Calculated properties

Within EAM (force field), AlCu (P-6m2) (+0.8% biaxial strain in the (0001) plane) (remark: doubtful: it relaxed to a cell whose proportions differ from the given one's by over 8%) is found to have a volume of 14 Å³ per atom. When unstrained AlCu (C2/m) is measured, the volume is 14.03 Å³/atom (diffraction).
AlCuNi₂ (P3m1) was studied in PBEsol, where its density of states within about 0.4 eV of the Fermi level equals 0.596 states/eV per atom.
An isolated sheet of chromium oxide bromide (under an in-plane biaxial strain of +3%) was studied in r²SCAN, where its ionization potential equals 6.2 eV.
An isolated sheet of carbon (uniaxially strained in-plane by -2%, normal to a shortest lattice vector) was studied in PET-MAD-S 1.6 (machine-learned potential), where its energy relative to the unstrained cell equals 9.955 meV/atom and its uniaxial stress, positive in tension equals -6.202 N/m.
NiVSi (F4̄3m) was studied in PBE, where its net magnetic moment equals 0.3 μB per atom.
Within r²SCAN+D3(BJ), ordered InSe₀.₇₅S₀.₂₅ (R3m) is found to have a mean electron effective mass of 0.10 electron masses.
Within PBE0, HfSi₂O₆ (C222) (ε_biax = -1.6% in the (100) plane) is found to have a calculated band gap of 7.3 eV.
AgSi₄ (Fmmm) was studied in PET-MAD-S 1.6 (machine-learned potential), where its elastic Debye temperature equals 323.4 K.